Task: estimate the HSEsol result for a two-dimensional structure of Sn₃S₂Se₄ (space group Cm, #8) (2 ML) (remark: doubtful).
Answer: electron affinity 5.12 eV

Q: What does PBE give for Zr₄H₇O (space group P-43m, #215)?
A: The formation energy is -0.90 eV/atom.

Q: What does WC give for a neutral O vacancy (next to 1 Si) in ordered Sn₀.₇₅Si₀.₂₅O₂ (space group Immm, #71) (calculated in a cell of 36 atoms)?
A: The calculated widest gap near the Fermi level is 1.454 eV and the calculated gap between filled and empty levels is 1.454 eV.

Q: What does r²SCAN give for CsCNS(100) surface (space group Pnma, #62) (film thickness 4.1 Å)?
A: The mean distance to the nearest neighbour is 1.770 Å, the distance between the film's outermost nuclei is 3.856 Å and the shortest distance between two atoms is 1.185 Å.

Q: What does PBEsol+SOC give for a sheet of SnGeHf2O6?
A: The calculated band gap is 3.06 eV.

Q: What does r²SCAN give for a Zn dopant on an Al site in AlCu₃ (space group P2₁/m, #11) (dopant: Zn, 12.5%)?
A: The density of states within about 0.4 eV of the Fermi level is 0.269 states/eV per atom.

Q: What does PET-OMat-S (machine-learned potential) give for a neutral Ti vacancy in pyrochlore La2Ti2O7 (space group Fd-3m) (44-atom cell, from the pure elements)?
A: The formation energy is 14.94 eV.

Q: What does PET-MAD-S 1.6 (machine-learned potential) give for SnTaS₃Se (space group Pm, #6) (remark: doubtful: it includes the strain energy of another functional's geometry)?
A: The formation energy is -0.78 eV/atom.

Task: estimate the PBE result for B1 calcium selenide(001) surface (film thickness 17.9 Å).
Answer: calculated smallest direct gap 2.162 eV
As measured, bulk CaSe (Fm-3m) has a smallest direct gap of 4.9 eV (at an unstated temperature).

Task: estimate the PBEsol result for copper antimony disulfide(100) surface (space group Pmn2₁, #31) (film thickness 3.9 Å).
Answer: work function 4.43 eV
Measurements on CuSbS2 (Pnma) find a work function of 4.82 eV (not thermally treated, after in vacuo surface cleaning, residual Na and oxide, XPS).

Q: What does PBEsol give for MgAgAs-type PbAuY(110) surface (film thickness 11.9 Å)?
A: The work function is 3.97 eV.

Q: What does PBEsol give for MnP-type nickel monosilicide(001) surface (film thickness 11.0 Å)?
A: The mean distance to the nearest neighbour is 2.259 Å, the distance between the film's outermost nuclei is 9.540 Å and the shortest distance between two atoms is 2.224 Å.

Q: What does PBE+rVV10L give for the (001) surface of ferrite (iron) (film thickness 4.3 Å) (remark: doubtful: it includes the strain energy of another functional's geometry)?
A: The surface energy is 2.83 J/m2.
As measured, Fe (Im-3m) has a mean surface energy of 1.95 J/m² (in ultra high vacuum or helium).

Task: estimate the PBE result for a neutral H interstitial in SnSiO4 (space group C2221) (24-atom cell, from the pure elements).
Answer: formation energy 0.47 eV

Task: estimate the PBE result for Co₂Ir(11-20) surface (space group P-3m1, #164) (film thickness 5.3 Å).
Answer: magnetic moment 1.34 μB/atom

Task: estimate the LDA result for a (110) film of GaSb (about 9 Å thick, with P for the outermost Sb).
Answer: electron affinity 4.75 eV

Task: estimate the PBEsol result for neutral In on the Zn site in IGZO (space group R3m, #160) (28-atom host supercell, chemical potentials taken from the elemental phases).
Answer: formation energy 0.82 eV

Q: What does PBEsol give for a neutral interstitial Cu atom in silicon (54-atom host supercell, chemical potentials taken from the elemental phases)?
A: The formation energy is 1.23 eV.

Task: estimate the PBE+D3(BJ) result for a neutral Se vacancy (site 4 of 5) in ZnCd₅SSe₅ (space group Pm, #6) (24-atom host supercell, chemical potentials taken from the elemental phases) (remark: doubtful: it includes the strain energy of another functional's geometry).
Answer: formation energy 2.86 eV

Task: estimate the Stillinger-Weber (force field) result for Hg₄S₂TeSe (space group Pm, #6).
Answer: volume 27.8 Å³/atom

Q: What does PBE give for ordered Al₀.₇₅Ga₀.₂₅P (space group P-43m, #215)?
A: The volume is 20.9 Å³/atom.

Q: What does PBE give for a Sb dopant on a Ge site (site 3 of 3) in ordered Ge₀.₃₇₅Si₀.₆₂₅ (space group R3m, #160) (1 of 12 replaced) (remark: doubtful: it includes the strain energy of another functional's geometry)?
A: The substitution energy is 1.02 eV.

Q: What does vdW-DF-cx give for Zr substituting for Y in YSc2InN4 (space group I-4m2) (1 in 4) (remark: doubtful: it includes the strain energy of another functional's geometry)?
A: The substitution energy is -0.27 eV.

Q: What does r²SCAN give for a B dopant on a C site (site 1 of 6) in GeSi₃C₃Sn (space group Pm, #6) (dopant: B, 8.33%)?
A: The lattice constant a is 5.985 Å, the lattice constant b is 3.331 Å, the lattice constant c is 11.33 Å, the mean distance from the doped site to its 4 nearest neighbours is 2.005 Å and the change in volume per atom is 0.710 %.